| crystal | symmetry | case | expt. | functional | remark | result |
|---|---|---|---|---|---|---|
| ordered W0.5Mo0.5O3 | - | two-dimensional crystal, +1% uniaxial strain along a shortest lattice vector | - | MACE-MPA-0 (machine-learned potential) | - | strain energy E_s 0.915 meV/atom; uniaxial stress (tension positive) 1.628 N/m |
| Cd2Cl6Zn | C2/m, no. 12 | +1.6% biaxial strain in the (010) plane, other dimensions held | - | PBE+D3(BJ) | - | conduction-band effective mass 0.39 m_e |
| CoRuSi4 | P4/mmm, no. 123 | - | - | DFT (PBE) | - | volume per atom 13.9 Å³/atom |
| ordered Sn0.25Si1.25Ge0.5C | P3m1, no. 156 | +1.5% biaxial strain in the (10-10) plane | - | GFN1-xTB (tight binding) | - | calculated energy band gap 0.00 eV |
| VW2NbS8 | Pmm2 | +1.5% biaxial strain in the (010) plane, other dimensions held | - | PBE+D3(BJ) | - | net magnetic moment μ 0.02 μB per atom |
| GePd6Si2 | P-62m, no. 189 | +3% biaxial strain in the (0001) plane, other dimensions held | - | r2SCAN meta-GGA | - | average nearest-neighbor distance 2.522 Å; shortest Si nearest-neighbour distance 2.446 Å; maximum distance from Si to its first-shell neighbors 2.727 Å |
| P2W | C2/m, no. 12 | -0.8% uniaxial strain along [010] | - | DFT (PBEsol) | - | maximum distance from P to its first-shell neighbors 2.781 Å; average strain perpendicular to the loading direction 0.155 % |
| GaAlNP | P3m1 | +2% biaxial strain in the (0001) plane, other dimensions held | - | DFT (PBE) | - | calculated energy band gap 0.00 eV |
| Cr3Si-type Mo3Pt | - | - | volume 15.50 Å³/atom (diffraction) | DFT (PBE) | - | volume per atom 15.7 Å³/atom |
| MgO6Sr2W | I4/m, no. 87 | - | - | r2SCAN meta-GGA | - | conduction-band effective mass 1.22 m_e |
| Tl | Im-3m, no. 229 | - | - | DFT-LDA | - | avg. Fermi velocity v_F 12.03 10⁵ m/s |
| ordered Ge0.5Si4.5C | Cm, no. 8 | - | - | PET-OMAD-S (machine-learned potential) | - | bulk modulus 107 GPa |
| C3GePb4 | P-4m2, no. 115 | at 6 GPa | - | r2SCAN meta-GGA | - | cell length a 3.787 Å; unit-cell parameter c 11.33 Å; theoretical density 9.583 g/cm³; average nearest-neighbor distance 2.325 Å; shortest Ge nearest-neighbour distance 2.636 Å; maximum distance from Ge to its first-shell neighbors 2.636 Å |
| ordered Mg0.75Cd0.25 | Pm-3m, no. 221 | on the lattice of Mg3Tm | - | DFT (PBEsol) | - | DOS near E_F (about ±0.2 eV) 0.495 states/eV per atom; avg. Fermi velocity v_F 10.51 10⁵ m/s; G_VRH 8.94 GPa; E_VRH 23.05 GPa; elastic stiffness c11 28.97 GPa; elastic stiffness c12 12.87 GPa |
| F4FeLi | Cmmm, no. 65 | - | - | DFT (PBE) | not the ground state | volume per atom 11.4 Å³/atom |
| AgAs3Mg4 | P-6m2, no. 187 | - | - | revPBE | - | DOS near E_F (about ±0.2 eV) 0.248 states/eV per atom |
| TaMo2Si6 | C222 | - | - | optB88-vdW | - | calculated energy band gap 0.00 eV |
| ordered Sn0.25Ge0.25Si0.5O2 | P3, no. 143 | - | - | r2SCAN meta-GGA | - | volume per atom 18.1 Å³/atom |
| Ca2PbBr6 | P-3m1 | - | - | DFT (PBE) | - | heat of formation -1.71 eV/atom |
| AlBCO | - | two-dimensional crystal | - | HSE06 hybrid DFT | doubtful | CBM depth below vacuum 2.76 eV |
| rock-salt NTi | Fm-3m, no. 225 | +2% biaxial strain in the (110) plane | - | DFT (PBEsol) | - | DOS near E_F (about ±0.2 eV) 0.420 states/eV per atom; avg. Fermi velocity v_F 7.028 10⁵ m/s; strain energy E_s 13.07 meV/atom; average of the two in-plane principal stresses (tension taken as positive) 11.55 GPa |
| As2Ga7Sb5 | R3m, no. 160 | - | - | DFT (PBE) | - | theoretical density 5.239 g/cm³; average nearest-neighbor distance 2.602 Å; cell length a 4.309 Å; unit-cell parameter c 73.74 Å; mean Ga-site bond distance (CN = 4) 2.638 Å |
| SnTe4W | P3m1, no. 156 | - | - | r2SCAN meta-GGA | - | DOS near E_F (about ±0.2 eV) 0.442 states/eV per atom |
| ordered Cd0.5Zn0.5Te | R3m, no. 160 | - | - | PBEsol+D3 | - | elastic stiffness c33 85.44 GPa; elastic stiffness c44 15.68 GPa; VRH Poisson's ratio 0.352; polycrystalline P-wave velocity 3.567 km/s; polycrystalline shear wave velocity 1.704 km/s; θ_D^el 182.3 K |